First-principles data

LiNbWO6 (R3) by r²SCAN → volume 11.6 Å³/atom [experiment: LiNbWO6 (P-421m): volume = 11.29 Å³/atom (diffraction)]
BaI₂O₆ (C2) by DD-r²SCANH with spin-orbit coupling → calculated band gap 6.63 eV
ReIr2 (P63/mmc) by r²SCAN+rVV10 → volume 14.3 Å³/atom
InGeSiP (Pmc21) by r²SCAN+rVV10 → static dielectric constant 13.4
InGa2N3 (Cc) by r²SCANh → volume 12.5 Å³/atom
MoVO₅F (P31m) by r²SCAN+U → calculated least direct gap 2.01 eV
MnGe3O8 (Cmmm) by r²SCAN → bulk modulus 253 GPa
UWO6 (R-3) by r²SCANh → calculated band gap 2.86 eV